Calculated properties

At the GGA-PBEsol level, HgCdSe2 in P3m1 (on the lattice of HgMgSe2) (remark: without LO-TO splitting) shows a top zone-centre optical mode of 194 cm⁻¹.
At the GGA-PBE level, rhombohedral WRu in R-3m shows a density of states N(E) averaged over approximately EF ± 0.2 eV of 0.938 states/eV per atom and a mean Fermi speed of 5.600 10⁵ m/s.
According to MACE-MPA-0 (machine-learned potential), Re3B in Cmcm has a V/N of 12.6 Å³/atom. When it is measured, the volume is 12.21 Å³/atom (diffraction).
At the GGA-PBEsol level, rhombohedral In2GaAl2As5 in R3m shows an E_f of -0.29 eV per atom.
At the r2SCAN meta-GGA level, Y2ScInN4 in R-3m shows a V/N of 13.3 Å³/atom.
At the r2SCAN meta-GGA level, monoclinic HfZr4AlN6 in Pm shows a density of states N(E) averaged over approximately EF ± 0.4 eV of 0.261 states/eV per atom.
According to DFT-LDA, orthorhombic NbWSi2 in Pmmm (under 3 GPa pressure) has a density of states N(E) averaged over approximately EF ± 0.2 eV of 0.534 states/eV per atom and a mean Fermi speed of 6.645 10⁵ m/s.
At the GGA-PBEsol level, cubic K2TaNbO6 in Fm-3m (remark: without LO-TO splitting) shows a top zone-centre optical mode of 899 cm⁻¹.
At the GGA-PBEsol level, hexagonal TiMoN2 in P-6m2 (remark: doubtful: it includes the strain energy of another functional's geometry) shows an energy difference ΔE with respect to the P63/mmc ordered configuration of -5.446 meV per atom.
At the TPSS level, monoclinic GeZrO4 in P2_1/m (uniaxial strain ∥ [010]: -1%) shows a calculated smallest direct gap of 3.986 eV.
At the PET-MAD-S 1.6 (machine-learned potential) level, hexagonal WAl5 in P6_322 shows a Voigt–Reuss–Hill shear modulus of 85.95 GPa, a Hill-averaged Young's modulus of 210.4 GPa, a second-order elastic constant C11 of 229.0 GPa, a second-order elastic constant C12 of 75.35 GPa, a second-order elastic constant C13 of 65.92 GPa and a second-order elastic constant C33 of 273.2 GPa.
According to GGA-PBE, monoclinic Na6TaNbO16 in C2 has a D_calc of 3.535 g/cc, an average nearest-neighbour interatomic distance of 1.775 Å, a unit cell dimension a of 10.20 Å, a b lattice parameter of 6.231 Å, a c of 10.20 Å and an interaxial angle β in the conventional cell of 104.7 °.
According to rev-vdW-DF2, hexagonal LaTiAl4 in P6/mmm (uniaxial strain ∥ [11-20]: +1.5%) has a density of states N(E) averaged over approximately EF ± 0.2 eV of 0.643 states/eV per atom, a strain-induced change in total energy of 1.769 meV per atom and a uniaxial tensile stress (negative in compression) of 1.937 GPa.
According to GGA-PBE, monoclinic Sc4Se3Te3 in P2/m has a calculated smallest direct gap of 0.453 eV.
At the PBE+D3(BJ) level, monoclinic VPt2Se6 in C2/m (under biaxial strain of -1.5% in the (001) plane) shows a largest Pt–ligand distance in the first coordination shell of 2.544 Å and a strain perpendicular to the (001) plane of 1.790 %.
At the PET-MAD-S 1.6 (machine-learned potential) level, Tl3AsSe3 in R3m (+1% biaxial strain in the (10-10) plane) shows a V/N of 30.7 Å³/atom. In the lab, unstrained Tl3AsSe3 (R3m) shows a volume of 28.50 Å³/atom (diffraction).